| Crystal | Symmetry | System | measured | Theory | Remark | Result |
|---|---|---|---|---|---|---|
| Ga3Al3As5Sb | Cm | (001) plane strained biaxially by -1% | - | GFN1-xTB (tight binding) | - | volume 23 A^3/atom |
| BaMnO3 | R3m | +3% biaxial strain in the (0001) plane | - | PET-OMat-S (machine-learned potential) | - | ΔE vs. the undeformed cell 16.49 meV/atom; ⟨σ_∥⟩ (tension positive) 6.055 GPa |
| Mg3P2 | P-3m1 | +0.5% biaxial strain in the (0001) plane | unstrained Mg3P2 (Pn-3m): volume = 20.75 Å³/atom (diffraction) | PET-OMat-S (machine-learned potential) | - | volume 20 A^3/atom |
| Cd2AsI | P3m1 | - | - | PBEsol+D3(BJ) | doubtful | single-crystal elastic constant C44 0.39 GPa; Poisson's ratio from the Hill-averaged bulk and shear moduli 0.432 |
| K2WAgBr6 | Fm-3m | - | - | GGA-PBEsol | - | calculated bandgap 0.0 eV |
| perovskite NaSbO3 | - | relaxed from Pna2_1 | - | MACE-MPA-0 (machine-learned potential) | - | formation enthalpy -1.7 eV/atom |
| calcite-type VBO3 | R-3c | magnetic ordering: ferromagnetic | - | optB86b-vdW | doubtful: it includes the strain energy of another functional's geometry | formation enthalpy -2.5 eV/atom |
| CdGa2O4 | I-4 | - | - | AM05 | without LO-TO splitting | highest Γ-point phonon frequency 696 cm⁻¹ |